Simulation summary

PBEsol gives the (010) monoclinic lithium hafnate surface (space group No. 15) (13.4 Å thick layer) an ionization potential of 5.5 eV. PBE gives substitutional tungsten on the hafnium site (W_{Hf}) in hexagonal hafnium zirconium nitride (HfZr₂N₃) (space group No. 187) (25% W substitution) a density of states within about 0.4 eV of the Fermi level of 0.302 states/eV per atom. HSE03 gives the (010) surface of thenardite (sodium sulfate) (space group No. 70) (12.2 Å thick layer) an ionization potential of 7.5 eV. r2SCAN predicts that the (11-20) rhombohedral Ga₄P₂AsSb surface (space group No. 160) (4.1 Å thick layer) has an electron affinity of 3.6 eV. rev-vdW-DF2 predicts that Ge2Sb2Se5 (space group P-3m1) has a volume of 25 Å³ per atom. r2SCAN gives the (11-20) rhombohedral Ga₂In₂As₃Sb surface (space group No. 160) (8.5 Å thick layer) (remark: doubtful: it includes the strain energy of another functional's geometry) a surface energy of 0.5 J/m². As measured, LiMnO2 (Pmmn) has an ordered moment of 3.69 μB (for Mn, at 11 K, by neutron diffraction, on a powder). revPBE predicts that monoclinic lithium manganese(III) oxide (space group No. 13) has a largest spin moment on one atom of 3.350 μB. optB88-vdW predicts that orthorhombic titanium molybdenum rhenium sulfide (TiMo₂ReS₈) (space group No. 25) has a density of states within about 0.4 eV of the Fermi level of 0.451 states/eV per atom. r²SCAN+D3(BJ) predicts that a neutral oxygen vacancy (V_{O}) (next to 1 Al) in trigonal cadmium aluminum tin oxide (CdAl₂SnO₆) (space group No. 164) (cell size N_atoms = 30) has a mean outward shift of the defect site's first shell of neighbours of 0.635 Å and a largest shift of a host atom of 0.689 Å. LAK predicts that the (010) surface of BeZn2S2Te (space group Imm2) (7.8 Å film) has an electron affinity of 2.9 eV. PBEsol predicts that Co2Cu (space group P-3m1) has a theoretical band gap of 0.0 eV. r²SCAN+D3(BJ)-ATM predicts that the (11-20) trigonal ordered Cd₀.₅Zn₀.₅Se surface (space group No. 156) (6.2 Å thick layer) (remark: doubtful: it includes the strain energy of another functional's geometry) has a surface energy of 0.4 J/m². PBE gives the (11-20) rhombohedral Lu-Sc-Pt-Bi compound LuScPt₂Bi₂ surface (space group No. 160) (9.3 Å thick layer) (remark: doubtful) a density of states within about 0.2 eV of the Fermi level of 0.153 states/eV per atom. Measurements on undoped SiO2 (P42/mnm) find an optical gap of 8.75 eV (single crystal, 290 K, optical absorption threshold). HSE06@PBE gives substitutional tin on the silicon site (Sn_{Si}) in stishovite (silica) (1 of 8 replaced) a theoretical widest gap near the Fermi level of 6.590 eV and a theoretical gap between filled and empty levels of 6.590 eV. LDA predicts that the (010) monoclinic Ga₂AlLi₃S₃Se₃ surface (space group No. 8) (16.5 Å thick layer) has an electron affinity of 4.6 eV. SevenNet-l3i5 (machine-learned potential) predicts that K2RbTi3P3Br6 (space group P-62m) has an energy of formation of -1.2 eV per atom. PBEsol predicts that the (110) surface of TiFeSb (space group F-43m) (4.2 Å film) has a mean distance to the nearest neighbour of 2.200 Å, a distance between the film's outermost nuclei of 2.541 Å and a shortest distance between two atoms of 2.036 Å. PBEsol gives orthorhombic GeSiC (space group No. 44) a volume of 14 Å³ per atom. PET-OMat-S+D3(BJ) (machine-learned potential) predicts that rhombohedral ordered Ga₀.₈Al₀.₂Sb (space group No. 160) has a volume of 29 Å³ per atom. PBEsol gives a substitutional cobalt impurity (Co_{Au}) in gold (6.25% Co substitution) a lattice constant a of 4.056 Å, a mean distance from the doped site to its 12 nearest neighbours of 2.826 Å and a change in volume per atom of -1.924 %. r²SCAN+D3(BJ)-ATM predicts that Ta2F (space group Fmmm) has a density of states within about 0.4 eV of the Fermi level of 0.612 states/eV per atom. LDA predicts that WMoSSe3 (space group Pmn21) has a hole mass (harmonic mean over directions) of 0.861 m_e. PBE gives spinel ZnIn2O4 (space group Fd-3m) a volume of 13 Å³ per atom. PBEsol predicts that cubic cesium thallium tin chloride (CsTlSnCl₆) (space group No. 216) has a volume of 29 Å³ per atom. LDA gives neutral antisite selenium on the sulfur sublattice (Se_{S}) (site 3 of 7) in monoclinic VMo₃S₇Se (space group No. 8) (24-site supercell, all Δμ = 0 relative to the elemental phases) (remark: doubtful: it includes the strain energy of another functional's geometry) a defect formation energy of 0.7 eV. r²SCAN+rVV10 predicts that a sheet of alpha-SnO (space group P4/nmm) (1 layer) has an energy of formation of -1.3 eV per atom. As measured, Al2O3 (phase not stated) has an electron affinity of 1.35 eV. PBEsol predicts that the (100) surface of θ-Al2O3 (space group C2/m) (11.5 Å film) has an electron affinity of 2.7 eV. LDA predicts that a neutral carbon vacancy (V_{C}) in trigonal Nb₂CN (space group No. 164) (+2% biaxial (0001) strain, 36-atom supercell, elemental reference states) (remark: doubtful: it includes the strain energy of another functional's geometry) has a defect formation energy of 1.2 eV. PBE+D3(BJ) gives trigonal SnHfS₂Se₂ (space group No. 156) a theoretical widest gap near the Fermi level of 0.632 eV and a theoretical gap between filled and empty levels of 0.632 eV. PBE gives substitutional indium on the cadmium site (In_{Cd}) (site 2 of 2) in orthorhombic ordered Mg₀.₂₅Cd₀.₇₅S (space group No. 38) (8.33% In substitution) a lattice constant a of 4.177 Å, a lattice constant b of 8.331 Å, a lattice constant c of 11.77 Å, a mean distance from the doped site to its 4 nearest neighbours of 2.577 Å and a change in volume per atom of 1.179 %. In experiments on CdS (P63mc), the shear modulus is 15 GPa, the Young's modulus is 45 GPa and the Poisson's ratio is 0.38. PBEsol predicts that cubic cadmium sulfide (space group No. 216) has a shear modulus (Hill average) of 17.34 GPa, a Young's modulus (Hill average) of 47.59 GPa, an elastic constant C11 of 74.40 GPa, an elastic constant C12 of 55.60 GPa, an elastic constant C44 of 26.11 GPa and a Poisson's ratio (Hill average) of 0.372. PBE+D3(BJ) gives an isolated sheet of BiSbSTe₂ (remark: doubtful: it includes the strain energy of another functional's geometry) an energy of formation of -0.2 eV per atom.